Computed values

scheelite-type PbWO4 [I41/a] by WC → theoretical band gap 3.09 eV; vs measured: optical gap 3.8 eV (Urbach fit of room-temperature absorption edge)
ilmenite-type LiNbO3 by HSE06@PBE → theoretical band gap 5.88 eV; vs measured: LiNbO3 (trigonal, R3c): band gap 4.0 eV
CdI2-type MgI2 by LDA (VWN) → theoretical band gap 3.36 eV
BN [P-6m2], sheet, 2 layers by PBE0 → theoretical band gap 6.39 eV; vs measured: BN (P-6m2): optical gap 5.83 eV (film, 1 layer, UV-vis absorption)
InAl3NAs3 [Pmm2] by PBEsol0 → theoretical band gap 1.24 eV
ordered CdS0.5Se0.5 [P3m1] by HSE06+D3(BJ) → theoretical band gap 1.67 eV
Ti7C2N5 [C2/m], (001) slab, 13.2 Å film by PBE → theoretical band gap 0.00 eV
Be2YN2Br [P-6m2], (11-20) slab, 6.3 Å film by PBE (remark: doubtful: the cells may differ in a second way, such as a distortion that only some of them made, so their differences needn't come from the stated change) → theoretical band gap 1.01 eV
Sr2Pt2Cd [Immm] by PBEsol → theoretical band gap 0.00 eV
ordered Sn0.1Si0.4Ge0.5 [Cm] by PBE → theoretical band gap 0.32 eV
PtPdSe2S2 [P21/c], (010) surface, 5.6 Å film by r2SCAN → theoretical band gap 0.31 eV
β-TaNO, (010) slab, 10.1 Å film by HSE06@PBE → theoretical band gap 1.75 eV; vs measured: bulk TaNO (P21/c): band gap 2.4 eV (powder, diffuse reflectance)
Cs2SnPbBr6 [P4/mmm] by HSE06@PBE → theoretical band gap 1.45 eV
ordered In0.125Ga0.875Se, freestanding sheet by PBE0@PBE → theoretical band gap 3.52 eV
Sb2Te3 [R-3m], freestanding sheet, 3 layers by HSE06 → theoretical band gap 0.42 eV; vs measured: bulk Sb2Te3 (tetradymite, R-3m): band gap 0.3 eV (298 K)
InBr [Cmcm], freestanding sheet, 1 layer by LDA → theoretical band gap 2.40 eV; vs measured: InBr (Cmcm): band gap 2.13 eV (an indirect exciton gap, at 2 K, by wavelength-modulated absorption, on a single crystal)
ordered Mg0.75Zn0.25O [Pm-3m] by PBE0 → theoretical band gap 4.91 eV
NaTl-type LiZn [Fd-3m], (111) surface, 10.5 Å film by LDA → theoretical band gap 0.00 eV
alpha-Bi2Se3, freestanding sheet, 3 layers by HSE06 → theoretical band gap 0.79 eV; vs measured: Bi2Se3 (tetradymite-type, 6 quintuple layers, R-3m): optical gap 0.5 eV (few layers, film, 6 layers, optical absorption)
CdMgMoWO8 [P2] by HSE06 → theoretical band gap 4.01 eV
SnGeS2Se2 [Pm] by HSE06@PBE → theoretical band gap 0.86 eV
ordered In0.5Al1.5O3 [R3] by PBE+D3 → theoretical band gap 3.94 eV
Mg4SiGe [P4/mmm], (101) surface, 3.6 Å film by HSE03 → theoretical band gap 1.07 eV
ordered HfGe0.5Si1.5 [C2], (100) slab, 6.6 Å film by r2SCAN → theoretical band gap 0.00 eV